DFT results

r²SCAN predicts that Sn2SSe (space group R-3m) has an atomic volume of 26 Å³/atom.
r²SCAN predicts that NiAgCu2 (space group I-4m2, no. 119) (-1.2% axial strain in the [110] direction) has an atomic volume of 13 Å³/atom.
GGA-PBEsol gives BaNiSTe (space group Pmm2) an atomic volume of 25 Å³/atom.
r²SCAN gives TaW (space group Cmmm, no. 65) (-3% axial strain in the [010] direction) an atomic volume of 17 Å³/atom.
PBE+D3(BJ) gives InAlN2 (space group P3m1, no. 156) (under biaxial strain of +2% in the (0001) plane) an atomic volume of 13 Å³/atom.
PET-OMat-S (machine-learned potential) gives RuCo4Si10 (space group C2/m, no. 12) an atomic volume of 13 Å³/atom.
GGA-PBEsol gives Mo2AsP (space group P-6m2, no. 187) an atomic volume of 15 Å³/atom.
GGA-PBEsol gives Fe2IrPdNi4 (space group Pmmm, no. 47) an atomic volume of 12 Å³/atom.
DFT-LDA predicts that AuSe3 (space group P4/mmm, no. 123) has an atomic volume of 21 Å³/atom.
PET-MAD-S 1.6 (machine-learned potential) predicts that Y3GaN4 (space group P-43m, no. 215) has an atomic volume of 16 Å³/atom.
SevenNet-0 (machine-learned potential) predicts that Ba2TiSnO6 (space group P4/mmm) (-2.4% uniaxial strain along [001]) has an atomic volume of 14 Å³/atom.
PET-OMat-S (machine-learned potential) gives A15 Nb3Pt (+2% axial strain in the [110] direction) an atomic volume of 18 Å³/atom. In the lab, unstrained Nb3Pt (Pm-3n) shows a volume of 16.96 Å³/atom (diffraction).
GGA-PBE predicts that SeMoO6 (space group P4/mmm, no. 123) has an atomic volume of 13 Å³/atom.
GGA-PBE gives IrPt3Si4 (space group Pm, no. 6) an atomic volume of 15 Å³/atom.
WC predicts that Tl2InI3 (space group Cmmm, no. 65) has an atomic volume of 35 Å³/atom.
PET-OMat-S (machine-learned potential) gives B2NP (space group P-3m1, no. 164) an atomic volume of 8 Å³/atom.
PET-OMat-S (machine-learned potential) gives hexagonal iron germanide (space group P6/mmm, no. 191) an atomic volume of 14 Å³/atom. Experiment gives FeGe (P213) a volume of 12.89 Å³/atom (diffraction).
GGA-PBE predicts that Ta4NiC3 (space group P6_3/mmc, no. 194) has an atomic volume of 12 Å³/atom.
r²SCAN predicts that MgZrS3 (space group P1) has an atomic volume of 22 Å³/atom.
GGA-PBEsol predicts that In2PAs (space group R3m) (+3% uniaxial strain along [11-20]) has an atomic volume of 27 Å³/atom.
DFT-LDA gives NbSnSe3Te (space group P3m1, no. 156) an atomic volume of 23 Å³/atom.
GGA-PBE predicts that HfTiO4 (space group Pmn21) (at 5 GPa) has an atomic volume of 11 Å³/atom.
GGA-PBEsol gives GeSi7C8 (space group P3m1, no. 156) an atomic volume of 11 Å³/atom.
PBE+D3(BJ) predicts that TaWSe2Te2 (space group P3m1, no. 156) (under biaxial strain of +0.75% in the (0001) plane) has an atomic volume of 23 Å³/atom.
r²SCAN gives CdHgS2 (space group R3m, no. 160) an atomic volume of 26 Å³/atom.
rev-vdW-DF2 predicts that α-lithium aluminate has an atomic volume of 8 Å³/atom. Experimentally, LiAlO2 (P41212) has a volume of 10.52 Å³/atom (diffraction).
PET-OMAD-S (machine-learned potential) gives Ta3CN2 (space group Amm2, no. 38) an atomic volume of 11 Å³/atom.
DFT-LDA predicts that Sb2AlAs3 (space group P3m1, no. 156) has an atomic volume of 28 Å³/atom.
GGA-PBE predicts that Mg6Zn2AlN (space group P4/mmm, no. 123) has an atomic volume of 22 Å³/atom.
MACE-MPA-0 (machine-learned potential) gives Fe5CoNi2B8 (space group Pm) (-2% uniaxial strain along [100]) an atomic volume of 8 Å³/atom.
GGA-PBE gives AlTaO4 (space group I-4m2) an atomic volume of 12 Å³/atom. As measured, AlTaO4 (C2/m) has a volume of 11.73 Å³/atom (diffraction).
PET-OMat-S+D3(BJ) (machine-learned potential) predicts that cuprous aluminum tetrachloride (space group P2/m, no. 10) has an atomic volume of 21 Å³/atom. Measurements on CuAlCl4 (Pna21) find a volume of 25.06 Å³/atom (293 K, diffraction).